Crystal	Symmetry	System	Functional	Remark	Result	measured
Cu3AsS2Se2	Fmm2, no. 42	biaxial ε_∥ = +0.8%, (100) plane	vdW-DF3-opt1	-	DOS within ~0.2 eV of E_F 0.249 states/eV per atom	-
WNi	Pmma, no. 51	-	r²SCAN	-	lowest ω_opt(Γ) (< 0 if imaginary) 50.82 cm-1	-
Ni5Cu	P-6m2, no. 187	biaxial ε_∥ = +0.75%, (0001) plane	vdW-DF2	-	DOS within ~0.2 eV of E_F 1.709 states/eV per atom; spin polarization near the Fermi level -76.77 %; maximum local spin moment 0.582 μB	-
Cr2OSBr2	Pmmn, no. 59	-	rVV10	-	net magnetization 1.00 Bohr magnetons per atom	-
Mg4BiSe2Cl	I4/mmm, no. 139	-	r²SCAN	-	atomic volume 22.4 A^3/atom	-
Ni3Co	P63/mmc	-	DFT-LDA	-	DOS within ~0.2 eV of E_F 1.501 states/eV per atom; spin polarization near the Fermi level -78.41 %; maximum local spin moment 1.679 μB; magnetocrystalline anisotropy per atom (positive favours an easy axis over an easy plane) 0.046 meV atom⁻¹; MAE per unit volume (positive for easy-axis anisotropy) 0.734 MJ/m³; element-resolved orbital moment for the most magnetic element 0.060 μB	Ni3Co (alloy, Fm-3m): ordered moment = 1.9 μB (for Co, neutron diffuse scattering)
Sr2MgSe3	Immm	-	LAK	-	calculated bandgap 2.96 eV	-
CaAl2S4	I422	+0.8% uniaxial strain along [100]	HSEsol	-	calculated smallest valence-to-conduction band gap at the same k-point 4.659 eV	CaAl2S4 (Fddd): optical gap = 4.83 eV (at 13 K, by optical absorption, on a single crystal)
WNi3	Pm-3n, no. 223	-	r²SCAN	-	formation energy -0.02 eV per atom	-
Ba2La2O5	P4/mmm, no. 123	lattice fixed to that of Ba2Y2O5	r²SCAN	doubtful	m_h* (harmonic average over directions) 1.082 m_e	-
AgAuCu3In	P3m1	-	GGA-PBEsol	-	DOS within ~0.4 eV of E_F 0.297 states/eV per atom	-
RbTlLi2Cd2Te4	C222	-	GGA-PBEsol	doubtful	m_h* (harmonic average over directions) 0.482 m_e	-